DFT results

When monoclinic Ga2Si2O7 (C2/m, #12) (under uniaxial strain of -1.2% in the [001] direction) is calculated with r2SCAN, the volume is 10.4 Å³ per atom.

We ran PBEsol on cubic Co7Cu (Fm-3m, #225) and found that its volume is 10.5 Å³ per atom.

We ran SevenNet-l3i5 (machine-learned potential) on monoclinic K2CaSnO4 (P2/m, #10) and found that its volume is 15.5 Å³ per atom.

When BaPtN (P42/mmc) is calculated with LAK, the volume is 21.9 Å³ per atom.

When rhombohedral Ti7In4 (R-3m, #166) is calculated with PBEsol, the volume is 18.6 Å³ per atom.

When tetragonal TiRhAgAl (I-4m2, #119) is calculated with HSE12s, the volume is 15.1 Å³ per atom.

We ran r2SCAN+D3(BJ) on triclinic C6Al2Cl10N2S4 (P-1, #2) (under 4.5 GPa) and found that its volume is 18.0 Å³ per atom. When C6Al2Cl10N2S4 (P-1) at ambient pressure is measured, the volume is 22.63 Å³/atom (293 K, diffraction).

We ran r2SCAN+rVV10 on triclinic C18H4F4N4S4 (P-1, #2) (under 4.5 GPa) and found that its volume is 10.0 Å³ per atom. Measurements on C18H4F4N4S4 (P-1) at ambient pressure find a volume of 12.15 Å³/atom (93 K, diffraction).

When AgCr4MnSe8 (F-43m) (-0.8% biaxial strain in the (001) plane) is calculated with PBEsol, the volume is 20.5 Å³ per atom.

When FeSi-type ZrSb is calculated with r2SCAN, the volume is 22.8 Å³ per atom.

When monoclinic Mo5Fe3Ni2 (Cm, #8) (under 10 GPa) is calculated with HSE06, the volume is 13.3 Å³ per atom.

When monoclinic BaLaFeSnO6 (Pc, #7) is calculated with HSE06 (remark: not the ground state), the volume is 13.1 Å³ per atom.